Computed values

* Si4Ge3C in P-43m, Al substitutional on Si, 1/16 substitution: DFT (PBE) (remark: doubtful) density of states within about 0.4 eV of the Fermi level 0.165 states/eV per atom
* FeB-type TiSi, Ge substitutional on Si, 6.25% Ge doping: DFT (PBE) lattice constant a 6.553 Å, lattice constant b 3.655 Å, lattice constant c 5.019 Å, mean distance from the doped site to its 9 nearest neighbours 2.619 Å, change in volume per atom 0.530 %
* CuAg7O4 in R-3m: DFT (PBEsol) lattice constant a 6.918 Å, lattice constant c 14.40 Å
* MoSTe in P-3m1, nanosheet, 3-layer: PBE+D3(BJ) (remark: doubtful) ionization potential 3.65 eV
* SnSO4 in Pnma, nanosheet, 2-layer: HSE06@PBE calculated smallest direct gap 5.045 eV
* AgCuIn6 in C2/m: DFT (PBE) density of states within about 0.2 eV of the Fermi level 0.413 states/eV per atom
* Zn2SSe in P63mc, Cl substituting for S, 1 in 8: PET-OMat-S+D3(BJ) (machine-learned potential) substitution energy 0.73 eV
* α-LiGaO2, neutral H interstitial defect, calculated in a cell of 28 atoms: DFT-LDA largest shift of a host atom 0.289 Å
* ZnSnO3 in C2/m, (100) surface plane, 12.6 Å slab: DFT (PBEsol) electron affinity 5.72 eV
* Nb5Se2S2 in C2/m, (001) surface, 20.8 Å film: DFT (PBEsol) mean distance to the nearest neighbour 2.528 Å, distance between the film's outermost nuclei 18.74 Å, shortest distance between two atoms 2.433 Å
* MgCrO4 in I41/amd, (110) surface, 4.7 Å film: MACE-MPA-0 (machine-learned potential) surface energy 0.54 J/m²
* RbNaH2O2 in Pm, neutral O vacancy (5-fold site), +1% biaxial strain in the (001) plane of the ordered structure, 36-atom supercell, referenced to the pure elements: DFT-LDA (remark: doubtful: it includes the strain energy of another functional's geometry) formation energy 4.03 eV
* PtNiGeSi in P21/m, neutral antisite Ge on the Pt sublattice, 32-site supercell, all Δμ = 0 relative to the elemental phases: DFT (PBE) formation energy 2.59 eV
* PtPdTe4 in P21/c: DFT (PBEsol) formation energy -0.31 eV per atom
* TlAlPAs in P3m1, (11-20) surface plane, 10.3 Å slab: HSE06+D3(BJ) calculated smallest direct gap 1.332 eV
* Ag, slab model of the (111) surface, ~9 Å thick: WC work function 4.64 eV
* CsGaRe2O6 in P4/mmm, Sb substitutional on Re, 1/6 substitution: DFT (PBEsol) (remark: doubtful) substitution energy 0.10 eV
* HfZr2N3 in P-3m1: PET-OMat-S (machine-learned potential) lowest optical phonon at the zone centre (negative if imaginary) 111.3 cm⁻¹
* TiTaSiGe in Pmn21: DFT (PBE) volume 16.2 Å³ per atom
* alpha-SnSe in Pnma, sheet, 3 layers: DFT-LDA ionization potential 4.72 eV [observed: SnSe (orthorhombic (GeS-type, Pnma)): ionisation energy 4.92 eV ((100) face, XPS secondary cut-off)]
* GaAlAs2 in P3m1, neutral As vacancy (site 5 of 6), calculated in a cell of 36 atoms: optB86b-vdW calculated gap between filled and empty levels 0.000 eV
* HfZr3O8 in Amm2: DFT-LDA calculated widest gap near the Fermi level 4.033 eV, calculated gap between filled and empty levels 4.033 eV
* TiSiC2 in P63mc, (10-10) surface plane, 8.4 Å slab: DFT (PBEsol) surface energy 2.03 J/m²
* ZnCl2 in Pna21, (100) surface, 6.4 Å film: DFT (PBEsol) surface energy 0.12 J/m²